Simulation summary

Within HSE, Cu<sub>2</sub>Bi<sub>2</sub>Al<sub>2</sub>S<sub>3</sub>Cl<sub>8</sub> (P6<sub>3</sub>/m, No. 176) is found to have a theoretical lowest direct band-gap energy E<sub>dir</sub> of 2.215 eV.
Within HSE06+D3(BJ), the (101) surface plane of bismuth oxyselenide (I4/mmm, No. 139) (film thickness 11.1 Å) is found to have a theoretical lowest direct band-gap energy E<sub>dir</sub> of 2.206 eV.
A sheet of HfSSe (P3m1, No. 156) (5 ML) was studied in DFT-LDA, where its theoretical lowest direct band-gap energy E<sub>dir</sub> equals 1.368 eV.
A sheet of SnBiSbTe<sub>4</sub> (R-3m, No. 166) (1 layer thick) was studied in DFT-LDA, where its theoretical lowest direct band-gap energy E<sub>dir</sub> equals 0.878 eV.
Within r²SCAN, the (110) surface of Ba2YTaO6 (Fm-3m) (6.0 Å film) is found to have a theoretical lowest direct band-gap energy E<sub>dir</sub> of 2.691 eV. In the lab, bulk Ba2YTaO6 (Fm-3m) shows a band gap of 4.6 eV (powder, diffuse reflectance).
The (010) surface plane of ferroelectric orthorhombic hafnium oxide (film thickness 15.1 Å) was studied in HSE06@PBE, where its theoretical lowest direct band-gap energy E<sub>dir</sub> equals 5.359 eV. In the lab, bulk HfO2 (phase not stated) shows a smallest direct gap of 5.9 eV.
Within GGA-PBE, the (110) surface of zinc-blende InP (F-43m) (8.4 Å film) is found to have a theoretical lowest direct band-gap energy E<sub>dir</sub> of 1.217 eV. When bulk InP (sphalerite, F-43m) is measured, the band gap is 1.35 eV (at Γ).
2H-SiC (P63mc) was studied in HSE06@PBE, where its theoretical lowest direct band-gap energy E<sub>dir</sub> equals 5.040 eV. In the lab, SiC (cubic, F-43m) shows a smallest direct gap of 6.0 eV (300 K).
Within DFT-LDA, the (100) surface plane of zirconia (P4<sub>2</sub>/nmc, No. 137) (film thickness 8.9 Å) is found to have a theoretical lowest direct band-gap energy E<sub>dir</sub> of 3.128 eV. As measured, ZrO2 (tetragonal, P42/nmc) has a smallest direct gap of 5.87 eV (film, nanostructure, 5 nm layers in Al2O3 nanolaminate, Al2O3 absorption subtracted, optical transmission and reflection).
Within HSE06@PBE, the (110) surface plane of lithium metaborate (I-42d, No. 122) (film thickness 8.9 Å) is found to have a theoretical lowest direct band-gap energy E<sub>dir</sub> of 7.359 eV. In the lab, bulk LiBO2 (P21/c) shows an optical gap of 7.56 eV (vacuum-UV transmission cutoff).
Within HSE06@PBE, diamond cubic silicon is found to have a theoretical lowest direct band-gap energy E<sub>dir</sub> of 3.301 eV. Experimentally, Si (Fd-3m) has a smallest direct gap of 3.4 eV (diamond, approximate).
A sheet of Ge<sub>2</sub>SSe (P2<sub>1</sub>/m, No. 11) (4 ML) was studied in HSE06@PBE, where its theoretical lowest direct band-gap energy E<sub>dir</sub> equals 1.749 eV. Measurements on bulk Ge2SSe (alloy, Pnma) find a smallest direct gap of 1.38 eV (polarised absorption and photoreflectance).